Calculated properties

Within PET-OMat-S (machine-learned potential), monoclinic FeCo3Ni [Cm, No. 8] (ε_biax = -1.5% in the (001) plane) is found to have an energy relative to the unstrained cell of 4.383 meV/atom and a mean in-plane stress, positive in tension of -4.345 GPa.
orthorhombic FeSe [Cmme, No. 67] (ε_biax = +0.75% in the (001) plane) was studied in rVV10, where its longest distance from Fe to its first shell of neighbours equals 2.665 Å and its strain normal to the (001) plane equals -0.593 %.
Within HSE06@PBE, rhombohedral ordered Cd0.5Mg0.5S0.5Te0.5 [R3m, No. 160] (ε_biax = +3% in the (10-10) plane) is found to have a theoretical smallest direct gap of 1.106 eV.
Within rev-vdW-DF2, trigonal SnBi4Te7 [P-3m1, No. 164] is found to have a volume of 34.3 Å³/atom.
trigonal PbSiC2 [P3m1, No. 156] was studied in rSCAN, where its volume equals 14.1 Å³/atom.
hexagonal ScGaO3 [P6_3cm, No. 185] was studied in DFT (r2SCAN), where its bulk modulus equals 198 GPa.
tetragonal PbGeSi14 [P-42m, No. 111] was studied in DFT-LDA, where its volume equals 20.8 Å³/atom.
Within DFT (PBEsol), monoclinic Ta3VO10 [Pm, No. 6] (under biaxial strain of +1.6% in the (001) plane, other dimensions fixed) is found to have a mean in-plane stress, positive in tension of 5.791 GPa.
Within DFT (PBEsol), trigonal InGa2P3 [P3m1, No. 156] is found to have an elastic constant C33 of 158.4 GPa, an elastic constant C44 of 38.36 GPa, a Poisson's ratio (Hill average) of 0.261, a Vickers hardness (empirical estimate) of 6.583 GPa, a longitudinal speed of sound in a polycrystal of 5.532 km/s and a transverse speed of sound in a polycrystal of 3.146 km/s.
orthorhombic BAlNSb [Pmc2_1, No. 26] was studied in DFT (PBE), where its density of states within about 0.2 eV of the Fermi level equals 0.129 states/eV per atom.
Within HSE06@PBE, tetragonal ordered Mg0.5Zn0.5O [I4_1/amd, No. 141] (+0.5% axial strain in the [100] direction) is found to have a theoretical smallest direct gap of 4.767 eV. Experiment gives Mg0.5Zn0.5O (alloy, P63mc) a band gap of 4.5 eV (film).
Within DFT (PBEsol), TiNbGe2 [R-3m] is found to have a resistivity times mean free path, ρλ (in the basal plane) of 12.50 10⁻¹⁶ Ω m² and a resistivity times mean free path, ρλ (along c) of 16.27 10⁻¹⁶ Ω m².
Within DFT (PBE), orthorhombic Ba2CaHf3O9 [Amm2, No. 38] is found to have an electron effective mass of 0.61 m_e.
Within r2SCANh, rhombohedral MgAl2ZrO6 [R32, No. 155] is found to have a theoretical band gap of 5.15 eV.
Within DFT (r2SCAN), Cr4GaSe8 [F-43m] (on the lattice of Mo4GaSe8) is found to have a magnetic moment of 0.85 μB/atom.
Within DFT (PBEsol), CrB-type NiB (+1.5% strain along [001], no Poisson relaxation) (remark: without LO-TO splitting) is found to have a highest zone-center phonon of 757 cm-1.